Simulation summary

Ti₃Se₄ (titanium selenide) [No. 176], I substitutional on Se (4-fold site), 1 of 16 replaced / DFT-PBEsol / D(E) averaged from about 0.4 eV below to about 0.4 eV above E_F: 0.589 states/eV per atom
intermetallic BaLa₂Co [No. 160], Ru substitutional on Co, 1 of 7 replaced / HISS / D(E) averaged from about 0.4 eV below to about 0.4 eV above E_F: 0.826 states/eV per atom
Ta₂Hf₂SSe₇ [No. 156] / rev-vdW-DF2 / D(E) averaged from about 0.4 eV below to about 0.4 eV above E_F: 0.362 states/eV per atom
intermetallic MgSc₄AgZn₂ [No. 166], Hg substitutional on Ag, x_Hg = 25% / r²SCAN-L / D(E) averaged from about 0.4 eV below to about 0.4 eV above E_F: 0.870 states/eV per atom
NiMn₂Te₄ (nickel manganese telluride) [No. 141] / AM05 / D(E) averaged from about 0.4 eV below to about 0.4 eV above E_F: 0.689 states/eV per atom / spin polarisation near the Fermi level: -19.09 % / largest local magnetic moment (spin contribution): 2.908 Bohr magnetons
La6SnP2Se3 [P-1], Te substituting for Se (site 1 of 2), 1 in 9 / DFT-HSE06 / D(E) averaged from about 0.4 eV below to about 0.4 eV above E_F: 0.296 states/eV per atom
intermetallic La₂Zn₄Ga₃Sn [No. 115], neutral interstitial Zn, 30 atoms per supercell / DFT-PBEsol / D(E) averaged from about 0.4 eV below to about 0.4 eV above E_F: 0.271 states/eV per atom
TiTaNbC₃ (titanium tantalum niobium carbide) [No. 156] / MS-B86bl / D(E) averaged from about 0.4 eV below to about 0.4 eV above E_F: 0.309 states/eV per atom
Y₃AlO (yttrium aluminum oxide) [No. 221], neutral O vacancy, 40 atoms per supercell / DFT-PBEsol / D(E) averaged from about 0.4 eV below to about 0.4 eV above E_F: 0.584 states/eV per atom
MgV2O4 [I41/amd] / DFT (LDA) (remark: not the ground state) / D(E) averaged from about 0.4 eV below to about 0.4 eV above E_F: 0.691 states/eV per atom / spin polarisation near the Fermi level: 70.70 % / largest local magnetic moment (spin contribution): 1.681 Bohr magnetons [experiment: ordered moment = 0.7 μB (for V, neutron diffraction)]
rhombohedral Sb, substitutional Fe dopant, 1 of 32 replaced / BEEF-vdW / D(E) averaged from about 0.4 eV below to about 0.4 eV above E_F: 0.371 states/eV per atom
BaCaIr₂N₂ (barium calcium iridium nitride) [No. 115], neutral interstitial N, 24 atoms per supercell / DFT-HSE06 (remark: doubtful) / D(E) averaged from about 0.4 eV below to about 0.4 eV above E_F: 0.219 states/eV per atom
D03 AlV₃, neutral vanadium-on-Al antisite defect, 32 atoms per supercell / DFT (LDA) (remark: doubtful: the average over energy may be far from the value at the Fermi level itself, and can even change the other way) / D(E) averaged from about 0.4 eV below to about 0.4 eV above E_F: 1.161 states/eV per atom
BaPt4In [F-43m], neutral In-on-Pt antisite, 24-atom cell / rev-vdW-DF2 / D(E) averaged from about 0.4 eV below to about 0.4 eV above E_F: 0.374 states/eV per atom
Ti2IrGe2 [P4/mnc], neutral H interstitial, 40-atom cell / DFT (LDA) / D(E) averaged from about 0.4 eV below to about 0.4 eV above E_F: 0.681 states/eV per atom
TaW3S3Se5 [Pm], neutral W vacancy (next to 1 S and 5 Se), 24-atom cell / r²SCAN-L / D(E) averaged from about 0.4 eV below to about 0.4 eV above E_F: 0.409 states/eV per atom
Ti3AsSe3 [P63/m] / DFT-PBEsol / D(E) averaged from about 0.4 eV below to about 0.4 eV above E_F: 0.652 states/eV per atom / Voigt–Reuss–Hill shear modulus: 43.35 GPa / Young's modulus (Voigt–Reuss–Hill average): 107.0 GPa / elastic constant C11: 108.3 GPa / elastic constant C12: 43.19 GPa / elastic constant C13: 42.51 GPa
Pt2CuAl [P4/mmm], In substituting for Cu, 25% In / SOGGA / D(E) averaged from about 0.4 eV below to about 0.4 eV above E_F: 0.240 states/eV per atom
RuCl₂Br [No. 9] / HSE06+D3(BJ) / D(E) averaged from about 0.4 eV below to about 0.4 eV above E_F: 0.390 states/eV per atom
GaZnCuY₃Mg₃ [No. 143], neutral Mg vacancy, 27 atoms per supercell / r²SCAN+D3(BJ) / D(E) averaged from about 0.4 eV below to about 0.4 eV above E_F: 0.719 states/eV per atom
Ti₅CuSb₂ (titanium copper antimonide) [No. 15], neutral Sb-on-Cu antisite defect, 32 atoms per supercell / DFT-HSE06 / D(E) averaged from about 0.4 eV below to about 0.4 eV above E_F: 0.592 states/eV per atom
intermetallic Ta₃In [No. 223], Cd substitutional on In, 1 of 8 replaced / SG4 / D(E) averaged from about 0.4 eV below to about 0.4 eV above E_F: 1.223 states/eV per atom
intermetallic Ti₂NbRh₃ [No. 123], neutral Rh-on-Ti antisite defect, 24 atoms per supercell / DFT-r2SCAN / D(E) averaged from about 0.4 eV below to about 0.4 eV above E_F: 0.757 states/eV per atom
TiS (titanium sulfide) [No. 187], Re substitutional on Ti, 1 of 18 replaced / r²SCAN+SOC / D(E) averaged from about 0.4 eV below to about 0.4 eV above E_F: 0.376 states/eV per atom
Hf₈C₃N₂ [No. 12], neutral Hf vacancy (next to 3 C and 1 N), 26 atoms per supercell / optB88-vdW / D(E) averaged from about 0.4 eV below to about 0.4 eV above E_F: 0.407 states/eV per atom
Bi₈PbInAl₂Sr₄ [No. 25] / DFT-r2SCAN / D(E) averaged from about 0.4 eV below to about 0.4 eV above E_F: 0.420 states/eV per atom
Ni₉Si₂Sb [No. 123], neutral Sb-on-Ni antisite defect (site 4 of 4), 48 atoms per supercell / HISS / D(E) averaged from about 0.4 eV below to about 0.4 eV above E_F: 0.366 states/eV per atom
W3MoO8 [Cm] / DFT-PBEsol / D(E) averaged from about 0.4 eV below to about 0.4 eV above E_F: 0.224 states/eV per atom
Ta5Nb6Pd [Immm] / HSEsol / D(E) averaged from about 0.4 eV below to about 0.4 eV above E_F: 0.800 states/eV per atom
PdAl2 [Fm-3m], Zr substituting for Al, 1 in 16 / HISS / D(E) averaged from about 0.4 eV below to about 0.4 eV above E_F: 0.355 states/eV per atom
Zr₅TaGe₄ (zirconium tantalum germanide) [No. 83], In substitutional on Ge, 1 of 12 replaced / optB88-vdW / D(E) averaged from about 0.4 eV below to about 0.4 eV above E_F: 0.667 states/eV per atom
NiAs-type PtSn [P63/mmc] / r²SCAN+SOC / D(E) averaged from about 0.4 eV below to about 0.4 eV above E_F: 0.342 states/eV per atom